Simulation summary

## PbCu2FeTe4 (I-42m)
DFT-r2SCAN results
remark: without scattering by electrons or spins; metallic, and in good metals electrons carry most of the heat; the lattice part leaves out scattering by electrons, so may be too high
a-axis lattice thermal conductivity at 300 K (r2SCAN, phonon BTE): 4.21 W m⁻¹ K⁻¹
b-axis κ_l at T = 300 K obtained by solving the BTE with the r²SCAN functional: 4.21 W m⁻¹ K⁻¹
c-axis κ_lat at 300 K from first-principles Boltzmann transport (r²SCAN): 3.52 W m⁻¹ K⁻¹
κ_L (avg., isotopically pure, 300 K, r2SCAN-BTE): 4.02 W m⁻¹ K⁻¹
largest eigenvalue of κ_lat (r2SCAN, phonon BTE, T = 300 K): 4.21 W m⁻¹ K⁻¹

## Cu2CdGeTe2S2 (C2)
r2SCAN+rVV10 results
a-axis lattice thermal conductivity at 300 K (r2SCAN, phonon BTE): 3.94 W m⁻¹ K⁻¹
b-axis κ_l at T = 300 K obtained by solving the BTE with the r²SCAN functional: 4.13 W m⁻¹ K⁻¹
c-axis κ_lat at 300 K from first-principles Boltzmann transport (r²SCAN): 4.14 W m⁻¹ K⁻¹
MFP below which phonons contribute 50% of κ_lat at 300 K (r²SCAN, BTE): 131.1 nm
κ_L (avg., isotopically pure, 300 K, r2SCAN-BTE): 4.03 W m⁻¹ K⁻¹
four-phonon scattering fraction for heat-carrying modes at 300 K from the Boltzmann transport equation with r2SCAN: 13.6 %

## Ag₂FeSnTe₄ (I4̄2m)
DFT-r2SCAN results
remark: without scattering by spins
a-axis lattice thermal conductivity at 300 K (r2SCAN, phonon BTE): 2.35 W m⁻¹ K⁻¹
b-axis κ_l at T = 300 K obtained by solving the BTE with the r²SCAN functional: 2.35 W m⁻¹ K⁻¹
c-axis κ_lat at 300 K from first-principles Boltzmann transport (r²SCAN): 1.75 W m⁻¹ K⁻¹
κ_L (avg., isotopically pure, 300 K, r2SCAN-BTE): 2.16 W m⁻¹ K⁻¹
largest eigenvalue of κ_lat (r2SCAN, phonon BTE, T = 300 K): 2.35 W m⁻¹ K⁻¹

## CaHfN₂ (R3̄m)
DFT-r2SCAN results
a-axis lattice thermal conductivity at 300 K (r2SCAN, phonon BTE): 16.83 W m⁻¹ K⁻¹
b-axis κ_l at T = 300 K obtained by solving the BTE with the r²SCAN functional: 16.83 W m⁻¹ K⁻¹
c-axis κ_lat at 300 K from first-principles Boltzmann transport (r²SCAN): 10.29 W m⁻¹ K⁻¹
MFP below which phonons contribute 50% of κ_lat at 300 K (r²SCAN, BTE): 29.4 nm
κ_L (avg., isotopically pure, 300 K, r2SCAN-BTE): 14.97 W m⁻¹ K⁻¹
four-phonon contribution to the total scattering rate of heat-carrying phonons at 300 K (r2SCAN): 7.88 %

## HP3-SiS₂
DFT-r2SCAN results
a-axis lattice thermal conductivity at 300 K (r2SCAN, phonon BTE): 13.50 W m⁻¹ K⁻¹
b-axis κ_l at T = 300 K obtained by solving the BTE with the r²SCAN functional: 13.50 W m⁻¹ K⁻¹
c-axis κ_lat at 300 K from first-principles Boltzmann transport (r²SCAN): 16.58 W m⁻¹ K⁻¹
MFP below which phonons contribute 50% of κ_lat at 300 K (r²SCAN, BTE): 45.9 nm
κ_L (avg., isotopically pure, 300 K, r2SCAN-BTE): 14.80 W m⁻¹ K⁻¹
four-phonon scattering fraction for heat-carrying modes at 300 K from the Boltzmann transport equation with r2SCAN: 9.9 %

## Tl₂Cd₅Se₈ (I4̄m2)
r2SCAN+rVV10 results
a-axis lattice thermal conductivity at 300 K (r2SCAN, phonon BTE): 2.14 W m⁻¹ K⁻¹
b-axis κ_l at T = 300 K obtained by solving the BTE with the r²SCAN functional: 2.14 W m⁻¹ K⁻¹
c-axis κ_lat at 300 K from first-principles Boltzmann transport (r²SCAN): 2.64 W m⁻¹ K⁻¹
MFP below which phonons contribute 50% of κ_lat at 300 K (r²SCAN, BTE): 59.5 nm
κ_L (avg., isotopically pure, 300 K, r2SCAN-BTE): 2.33 W m⁻¹ K⁻¹
four-phonon scattering fraction for heat-carrying modes at 300 K from the Boltzmann transport equation with r2SCAN: 23.1 %

## MgFe₂PdO₆ (R3)
DFT-r2SCAN results
remark: without scattering by spins
a-axis lattice thermal conductivity at 300 K (r2SCAN, phonon BTE): 10.31 W m⁻¹ K⁻¹
b-axis κ_l at T = 300 K obtained by solving the BTE with the r²SCAN functional: 10.31 W m⁻¹ K⁻¹
c-axis κ_lat at 300 K from first-principles Boltzmann transport (r²SCAN): 11.44 W m⁻¹ K⁻¹
κ_L (avg., isotopically pure, 300 K, r2SCAN-BTE): 10.76 W m⁻¹ K⁻¹
largest eigenvalue of κ_lat (r2SCAN, phonon BTE, T = 300 K): 11.44 W m⁻¹ K⁻¹

## GePN₃ (P2₁)
DFT-r2SCAN results
a-axis lattice thermal conductivity at 300 K (r2SCAN, phonon BTE): 54.65 W m⁻¹ K⁻¹
b-axis κ_l at T = 300 K obtained by solving the BTE with the r²SCAN functional: 64.45 W m⁻¹ K⁻¹
c-axis κ_lat at 300 K from first-principles Boltzmann transport (r²SCAN): 51.98 W m⁻¹ K⁻¹
MFP below which phonons contribute 50% of κ_lat at 300 K (r²SCAN, BTE): 374.1 nm
κ_L (avg., isotopically pure, 300 K, r2SCAN-BTE): 59.45 W m⁻¹ K⁻¹
four-phonon scattering fraction for heat-carrying modes at 300 K from the Boltzmann transport equation with r2SCAN: 3.0 %

## Ba₆Ga₂O (P2₁/c)
DFT-r2SCAN results
remark: without scattering by electrons or spins; metallic, and in good metals electrons carry most of the heat; the lattice part leaves out scattering by electrons, so may be too high
a-axis lattice thermal conductivity at 300 K (r2SCAN, phonon BTE): 0.76 W m⁻¹ K⁻¹
b-axis κ_l at T = 300 K obtained by solving the BTE with the r²SCAN functional: 0.62 W m⁻¹ K⁻¹
c-axis κ_lat at 300 K from first-principles Boltzmann transport (r²SCAN): 0.70 W m⁻¹ K⁻¹
κ_L (avg., isotopically pure, 300 K, r2SCAN-BTE): 0.70 W m⁻¹ K⁻¹
largest eigenvalue of κ_lat (r2SCAN, phonon BTE, T = 300 K): 0.77 W m⁻¹ K⁻¹

## olivine-type BeAl₂O₄
DFT-r2SCAN results
a-axis lattice thermal conductivity at 300 K (r2SCAN, phonon BTE): 20.14 W m⁻¹ K⁻¹
b-axis κ_l at T = 300 K obtained by solving the BTE with the r²SCAN functional: 30.40 W m⁻¹ K⁻¹
c-axis κ_lat at 300 K from first-principles Boltzmann transport (r²SCAN): 34.40 W m⁻¹ K⁻¹
MFP below which phonons contribute 50% of κ_lat at 300 K (r²SCAN, BTE): 45.9 nm
κ_L (avg., isotopically pure, 300 K, r2SCAN-BTE): 28.47 W m⁻¹ K⁻¹
four-phonon scattering fraction for heat-carrying modes at 300 K from the Boltzmann transport equation with r2SCAN: 3.0 %
observed: thermal conductivity 23 W/(m K) (single crystal, undoped)

## orthorhombic MgSiO₃ perovskite
DFT-r2SCAN results
a-axis lattice thermal conductivity at 300 K (r2SCAN, phonon BTE): 14.89 W m⁻¹ K⁻¹
b-axis κ_l at T = 300 K obtained by solving the BTE with the r²SCAN functional: 15.96 W m⁻¹ K⁻¹
c-axis κ_lat at 300 K from first-principles Boltzmann transport (r²SCAN): 16.09 W m⁻¹ K⁻¹
MFP below which phonons contribute 50% of κ_lat at 300 K (r²SCAN, BTE): 46.2 nm
κ_L (avg., isotopically pure, 300 K, r2SCAN-BTE): 15.93 W m⁻¹ K⁻¹
four-phonon scattering fraction for heat-carrying modes at 300 K from the Boltzmann transport equation with r2SCAN: 7.7 %
observed: thermal conductivity 5.1 W/(m K) (polycrystal, 295 K), thermal conductivity 5.1 W/(m K) (perovskite, 300 K, dense body)

## Mg₂ZnTe₃ (Cc)
r2SCAN+rVV10 results
a-axis lattice thermal conductivity at 300 K (r2SCAN, phonon BTE): 10.43 W m⁻¹ K⁻¹
b-axis κ_l at T = 300 K obtained by solving the BTE with the r²SCAN functional: 9.45 W m⁻¹ K⁻¹
c-axis κ_lat at 300 K from first-principles Boltzmann transport (r²SCAN): 10.33 W m⁻¹ K⁻¹
MFP below which phonons contribute 50% of κ_lat at 300 K (r²SCAN, BTE): 253.8 nm
κ_L (avg., isotopically pure, 300 K, r2SCAN-BTE): 10.26 W m⁻¹ K⁻¹
four-phonon scattering fraction for heat-carrying modes at 300 K from the Boltzmann transport equation with r2SCAN: 17.9 %

## YAsP₄ (P2₁/m)
DFT-r2SCAN results
a-axis lattice thermal conductivity at 300 K (r2SCAN, phonon BTE): 6.60 W m⁻¹ K⁻¹
b-axis κ_l at T = 300 K obtained by solving the BTE with the r²SCAN functional: 8.97 W m⁻¹ K⁻¹
c-axis κ_lat at 300 K from first-principles Boltzmann transport (r²SCAN): 9.07 W m⁻¹ K⁻¹
MFP below which phonons contribute 50% of κ_lat at 300 K (r²SCAN, BTE): 71.6 nm
κ_L (avg., isotopically pure, 300 K, r2SCAN-BTE): 8.09 W m⁻¹ K⁻¹
four-phonon scattering fraction for heat-carrying modes at 300 K from the Boltzmann transport equation with r2SCAN: 3.6 %

## O3-NaScO₂
DFT-r2SCAN results
a-axis lattice thermal conductivity at 300 K (r2SCAN, phonon BTE): 15.43 W m⁻¹ K⁻¹
b-axis κ_l at T = 300 K obtained by solving the BTE with the r²SCAN functional: 15.43 W m⁻¹ K⁻¹
c-axis κ_lat at 300 K from first-principles Boltzmann transport (r²SCAN): 6.93 W m⁻¹ K⁻¹
MFP below which phonons contribute 50% of κ_lat at 300 K (r²SCAN, BTE): 15.7 nm
κ_L (avg., isotopically pure, 300 K, r2SCAN-BTE): 12.60 W m⁻¹ K⁻¹
four-phonon scattering fraction for heat-carrying modes at 300 K from the Boltzmann transport equation with r2SCAN: 8.6 %

## Ca₄Bi₂O₉ (P3̄c1)
DFT-r2SCAN results
a-axis lattice thermal conductivity at 300 K (r2SCAN, phonon BTE): 6.07 W m⁻¹ K⁻¹
b-axis κ_l at T = 300 K obtained by solving the BTE with the r²SCAN functional: 6.07 W m⁻¹ K⁻¹
c-axis κ_lat at 300 K from first-principles Boltzmann transport (r²SCAN): 5.23 W m⁻¹ K⁻¹
MFP below which phonons contribute 50% of κ_lat at 300 K (r²SCAN, BTE): 71.9 nm
κ_L (avg., isotopically pure, 300 K, r2SCAN-BTE): 5.83 W m⁻¹ K⁻¹
four-phonon scattering fraction for heat-carrying modes at 300 K from the Boltzmann transport equation with r2SCAN: 3.3 %

## K₂Zn₅As₄ (Cmcm)
r2SCAN+rVV10 results
a-axis lattice thermal conductivity at 300 K (r2SCAN, phonon BTE): 1.69 W m⁻¹ K⁻¹
b-axis κ_l at T = 300 K obtained by solving the BTE with the r²SCAN functional: 1.33 W m⁻¹ K⁻¹
c-axis κ_lat at 300 K from first-principles Boltzmann transport (r²SCAN): 1.61 W m⁻¹ K⁻¹
MFP below which phonons contribute 50% of κ_lat at 300 K (r²SCAN, BTE): 24.5 nm
κ_L (avg., isotopically pure, 300 K, r2SCAN-BTE): 1.55 W m⁻¹ K⁻¹
four-phonon scattering fraction for heat-carrying modes at 300 K from the Boltzmann transport equation with r2SCAN: 7.8 %

## rock-salt MnTe
r2SCAN+rVV10 results
remark: without scattering by spins
a-axis lattice thermal conductivity at 300 K (r2SCAN, phonon BTE): 3.20 W m⁻¹ K⁻¹
b-axis κ_l at T = 300 K obtained by solving the BTE with the r²SCAN functional: 3.20 W m⁻¹ K⁻¹
c-axis κ_lat at 300 K from first-principles Boltzmann transport (r²SCAN): 3.20 W m⁻¹ K⁻¹
κ_L (avg., isotopically pure, 300 K, r2SCAN-BTE): 3.22 W m⁻¹ K⁻¹
largest eigenvalue of κ_lat (r2SCAN, phonon BTE, T = 300 K): 3.20 W m⁻¹ K⁻¹
observed: MnTe (P63/mmc): thermal conductivity 0.013 W/(cm K) (298 K, stoichiometric)

## ZnBe₃Te₄ (R3m)
DFT-r2SCAN results
a-axis lattice thermal conductivity at 300 K (r2SCAN, phonon BTE): 27.76 W m⁻¹ K⁻¹
b-axis κ_l at T = 300 K obtained by solving the BTE with the r²SCAN functional: 27.76 W m⁻¹ K⁻¹
c-axis κ_lat at 300 K from first-principles Boltzmann transport (r²SCAN): 16.30 W m⁻¹ K⁻¹
MFP below which phonons contribute 50% of κ_lat at 300 K (r²SCAN, BTE): 104.7 nm
κ_L (avg., isotopically pure, 300 K, r2SCAN-BTE): 28.06 W m⁻¹ K⁻¹
four-phonon scattering fraction for heat-carrying modes at 300 K from the Boltzmann transport equation with r2SCAN: 9.3 %

## ordered Ga₀.₅Al₀.₅Bi (R3m)
r2SCAN+rVV10 results
remark: without scattering by electrons; metallic, and in good metals electrons carry most of the heat; the lattice part leaves out scattering by electrons, so may be too high
a-axis lattice thermal conductivity at 300 K (r2SCAN, phonon BTE): 17.78 W m⁻¹ K⁻¹
b-axis κ_l at T = 300 K obtained by solving the BTE with the r²SCAN functional: 17.78 W m⁻¹ K⁻¹
c-axis κ_lat at 300 K from first-principles Boltzmann transport (r²SCAN): 16.39 W m⁻¹ K⁻¹
κ_L (avg., isotopically pure, 300 K, r2SCAN-BTE): 17.38 W m⁻¹ K⁻¹
largest eigenvalue of κ_lat (r2SCAN, phonon BTE, T = 300 K): 17.78 W m⁻¹ K⁻¹

## Mg₂ZnN₂ (I4/mmm)
DFT-r2SCAN results
a-axis lattice thermal conductivity at 300 K (r2SCAN, phonon BTE): 16.31 W m⁻¹ K⁻¹
b-axis κ_l at T = 300 K obtained by solving the BTE with the r²SCAN functional: 16.31 W m⁻¹ K⁻¹
c-axis κ_lat at 300 K from first-principles Boltzmann transport (r²SCAN): 21.00 W m⁻¹ K⁻¹
MFP below which phonons contribute 50% of κ_lat at 300 K (r²SCAN, BTE): 38.6 nm
κ_L (avg., isotopically pure, 300 K, r2SCAN-BTE): 19.03 W m⁻¹ K⁻¹
four-phonon scattering fraction for heat-carrying modes at 300 K from the Boltzmann transport equation with r2SCAN: 6.6 %

## Hg₂PbGeP₄ (I4̄)
DFT-r2SCAN results
remark: without scattering by electrons; metallic, and in good metals electrons carry most of the heat; the lattice part leaves out scattering by electrons, so may be too high
a-axis lattice thermal conductivity at 300 K (r2SCAN, phonon BTE): 1.78 W m⁻¹ K⁻¹
b-axis κ_l at T = 300 K obtained by solving the BTE with the r²SCAN functional: 1.78 W m⁻¹ K⁻¹
c-axis κ_lat at 300 K from first-principles Boltzmann transport (r²SCAN): 1.67 W m⁻¹ K⁻¹
κ_L (avg., isotopically pure, 300 K, r2SCAN-BTE): 1.77 W m⁻¹ K⁻¹
largest eigenvalue of κ_lat (r2SCAN, phonon BTE, T = 300 K): 1.78 W m⁻¹ K⁻¹

## MgGa2GeN4 (I-42m)
DFT-r2SCAN results
a-axis lattice thermal conductivity at 300 K (r2SCAN, phonon BTE): 89.17 W m⁻¹ K⁻¹
b-axis κ_l at T = 300 K obtained by solving the BTE with the r²SCAN functional: 89.17 W m⁻¹ K⁻¹
c-axis κ_lat at 300 K from first-principles Boltzmann transport (r²SCAN): 89.51 W m⁻¹ K⁻¹
MFP below which phonons contribute 50% of κ_lat at 300 K (r²SCAN, BTE): 315.8 nm
κ_L (avg., isotopically pure, 300 K, r2SCAN-BTE): 97.14 W m⁻¹ K⁻¹
four-phonon scattering fraction for heat-carrying modes at 300 K from the Boltzmann transport equation with r2SCAN: 2.2 %

## LiSi₂N₃ (Cmc2₁)
DFT-r2SCAN results
a-axis lattice thermal conductivity at 300 K (r2SCAN, phonon BTE): 50.70 W m⁻¹ K⁻¹
b-axis κ_l at T = 300 K obtained by solving the BTE with the r²SCAN functional: 70.38 W m⁻¹ K⁻¹
c-axis κ_lat at 300 K from first-principles Boltzmann transport (r²SCAN): 67.13 W m⁻¹ K⁻¹
MFP below which phonons contribute 50% of κ_lat at 300 K (r²SCAN, BTE): 139.0 nm
κ_L (avg., isotopically pure, 300 K, r2SCAN-BTE): 65.92 W m⁻¹ K⁻¹
four-phonon scattering fraction for heat-carrying modes at 300 K from the Boltzmann transport equation with r2SCAN: 6.6 %

## Mg₂Al₂Te₅ (P3̄m1)
r2SCAN+rVV10 results
a-axis lattice thermal conductivity at 300 K (r2SCAN, phonon BTE): 4.62 W m⁻¹ K⁻¹
b-axis κ_l at T = 300 K obtained by solving the BTE with the r²SCAN functional: 4.62 W m⁻¹ K⁻¹
c-axis κ_lat at 300 K from first-principles Boltzmann transport (r²SCAN): 0.79 W m⁻¹ K⁻¹
MFP below which phonons contribute 50% of κ_lat at 300 K (r²SCAN, BTE): 24.1 nm
κ_L (avg., isotopically pure, 300 K, r2SCAN-BTE): 3.43 W m⁻¹ K⁻¹
four-phonon scattering fraction for heat-carrying modes at 300 K from the Boltzmann transport equation with r2SCAN: 13.4 %